At the PET-OMAD-S (machine-learned potential) level, SiGe2N4 in P21/m shows a mean atomic volume of 11.7 Å3/atom.
At the PBE level, CdZn2Se3 in P3m1 (+1% uniaxial strain along [11-20]) shows a conduction-band effective mass of 0.08 m_e.
According to LDA, B2 NiMn in Pm-3m (-4.5% uniaxial strain along [111]) has a near-Fermi-level density of states (DOS, window half-width ≈ 0.2 eV) of 0.753 states/eV per atom, an average Fermi velocity of 3.527 10⁵ m/s, a spin polarization around the Fermi energy of -59.55 %, a maximum local spin moment of 3.527 μ_B and a longitudinal stress in uniaxial tension (+) or compression (−) of -16.44 GPa.
At the PBE level, Zr3Mn2Si3 in Amm2 shows a mean atomic volume of 17.5 Å3/atom.
At the PBEsol level, CoNiGe2Si2 in R-3m (+2.25% shear strain between [1-100] and [0001]) shows a computed E_g of 0.00 eV.
According to r2SCAN+D3(BJ), a sheet of SnS2 (+4% uniaxial strain along a shortest lattice vector) has a wavenumber of the lowest-lying optical phonon at the Brillouin zone centre (negative if imaginary) of 183.5 cm⁻¹.
According to vdW-DF2, Mg4Zn3O7 in R-3m (R-3m order with 14% unlike pairs) (remark: doubtful: it includes the strain energy of another functional's geometry) has a ΔH_f of -2.47 eV per atom.
At the PBE+D3(BJ) level, CuGaO2 (copper gallium oxide) in I4mm (at 4 GPa) shows a mean atomic volume of 12.3 Å3/atom. Measurements on CuGaO2 (R-3m) at ambient pressure find a volume of 11.32 Å³/atom (diffraction).
According to LDA, LaCuOS (lanthanum copper oxysulfide) in P4/nmm has a computed smallest direct gap of 1.512 eV. Experiment gives LaCuOS (P4/nmm) a band gap of 3.1 eV (ZrCuSiAs type, direct).
According to PBE, Fe2Co4InSi in R-3m has a cell parameter a of 4.082 Å, a lattice parameter c of 20.37 Å, a mass per unit volume of 8.306 g/cc, an average nearest-neighbor distance of 2.392 Å, a minimum first-shell distance around Fe of 2.390 Å and a maximum distance from Fe to its first-shell neighbors of 2.924 Å.
At the MACE-MPA-0 (machine-learned potential) level, CaCo2TiO6 in R32 (remark: without LO-TO splitting) shows a highest Γ-point phonon frequency of 514 cm⁻¹.
According to r²SCAN, V2WCrN2 in P4mm has a ΔH_f of -0.75 eV per atom.
According to PBE, LaSc2LuO6 in R32 (on the lattice of LaSc2BiO6) has an average nearest-neighbor distance of 2.156 Å and an average Lu-site bond length (3 nearest neighbors) of 2.166 Å.
According to PBE, Te2P2O9 in Cc (+0.5% uniaxial strain along [100]) has a direction-averaged hole mass m_h (harmonic mean) of 2.441 m_e.
At the PBE level, La2FeAlO6 in I4/m (-1.5% biaxial strain in the (110) plane) (remark: doubtful: the cells may be in different spin or electronic states, so their differences needn't come from the stated change) shows a computed E_g of 0.00 eV.
At the PBE level, HfZrS2Se2 in C2 (C2 order with 67% unlike pairs) shows a mean atomic volume of 32.7 Å3/atom.
According to GW (G0W0@PBE), InScNP in P3m1 (+2.25% biaxial strain in the (0001) plane, other dimensions held) has a computed smallest direct gap of 1.870 eV.
At the PBEsol level, AlInO3 in R-3c (on the lattice of ScInO3) shows a direction-averaged hole mass m_h (harmonic mean) of 0.484 m_e.
At the PBEsol level, RuIr2NbO8 in Cmm2 (+1% biaxial strain in the (001) plane) shows a mean atomic volume of 11.0 Å3/atom.
According to EAM (force field), TaW3Ag in Cm (at 2.5 GPa) has a mean atomic volume of 16.8 Å3/atom.
At the PET-OMAD-S (machine-learned potential) level, RhCu2Al6 in P2/m shows a ΔH_f of -0.27 eV per atom.
At the LDA level, Sn5MgS6 in P4mm shows a computed E_g of 0.00 eV.
At the PBEsol level, SnSi3O8 in C2 shows a cell parameter a of 7.217 Å, a b lattice parameter of 7.179 Å, a lattice parameter c of 7.237 Å, a mass per unit volume of 2.931 g/cc, an average nearest-neighbor distance of 1.651 Å and a conventional unit-cell parameter β of 90.40 deg.
According to r²SCAN, IrTe2 (iridium ditelluride) in C2/m has a near-Fermi-level density of states (DOS, window half-width ≈ 0.2 eV) of 0.194 states/eV per atom.